Computed values

formula	symmetry	case	theory	remark	result	experimental value
Y4Bi3Sb	Pm-3m	+3% shear strain between [110] and [001]	r²SCAN	doubtful	strain energy 1.453 meV/atom	-
BN	#187	ε$_{biax}$ = +2% in the (0001) plane	optB88-vdW	-	cell volume per atom 9 A^3/atom	unstrained BN (F-43m): volume = 5.91 Å³/atom (diffraction)
CdHgZn$_6$S$_8$	#156	-	TPSS	-	conduction-band effective mass 0.19 m_0	-
spinel CdCr$_2$S$_4$	#227	ε$_{biax}$ = +0.5% in the (001) plane	HSE	-	magnetic moment per atom 0.9 μB per atom	CdCr2S4 (spinel, Fd-3m): saturation moment per atom = 0.793 μB (single crystal, 4.2 K, vapor transport grown)